## rock-salt HfB
r²SCAN results
N(E) within ~0.4 eV of E_F: 0.560 states/eV per atom

## TiS (P63/mmc)
PBEsol+DMFT results
maximum long-time d-shell magnetic moment in the paramagnetic phase: 0.212 μ_B
largest instantaneous d-electron local moment: 1.622 μ_B

## gamma2-Mn5Al8 (R3m), Ag-for-Mn substitution (next to 6 Al and 6 Mn), 1 out of 10
optB88-vdW results
N(E) within ~0.4 eV of E_F: 0.722 states/eV per atom
spin polarization around the Fermi energy: -14.89 %
largest atomic spin magnetic moment: 2.717 μ_B

## double perovskite Sr2CaMoO6, Ag-for-Ca substitution, 1 out of 4
GGA-PBEsol results
calculated largest gap near E_F: 1.232 eV
calculated energy gap between occupied and unoccupied states: 0.000 eV
lab value: undoped Sr2CaMoO6 (P21/c): optical gap 2.7 eV (at room temperature, from the onset of optical absorption)

## Mn3Sn (P63/mmc)
r²SCAN results
remark: doubtful: it includes the strain energy of another functional's geometry
E_form: 0.25 eV/atom

## TiIr2 (Cmmm)
r²SCAN results
N(E) within ~0.2 eV of E_F: 0.564 states/eV per atom

## In2GaSe3 (C2/m), neutral vacant Ga site, 36-atom simulation cell
HSE06+D3(BJ) results
calculated largest gap near E_F: 0.777 eV
calculated energy gap between occupied and unoccupied states: 0.759 eV
total spin magnetic moment of the cell: 1 μ_B
largest atomic spin magnetic moment: 0.500 μ_B

## TiPt3S8 (P-3m1), Bi-for-Pt substitution (site 1 of 2), 1 out of 12
optB86b-vdW results
remark: doubtful: it includes the strain energy of another functional's geometry
ΔE_sub: 1.52 eV

## ordered B2CSe0.5S0.5 (I-4)
HSE results
median photon energy of the optical transitions: 8.362 eV
B2CS–B2CSe mixing energy (I-42d endmembers as reference): 14.58 meV/atom

## Ti2CrCoPt2Al2 (P-4m2)
r²SCAN results
remark: doubtful
length of lattice vector a: 4.276 angstrom
lattice parameter c: 6.102 angstrom

## SrCu2O3 (Cmmm), Se-for-O substitution (6-fold site), 1 out of 18
MACE-MPA-0 (machine-learned potential) results
ΔE_sub: 3.33 eV

## Ag2SnGeBr6 (R3), neutral Ge vacancy, 40-atom cell, from the pure elements
BLYP results
defect formation enthalpy ΔH_f: 2.05 eV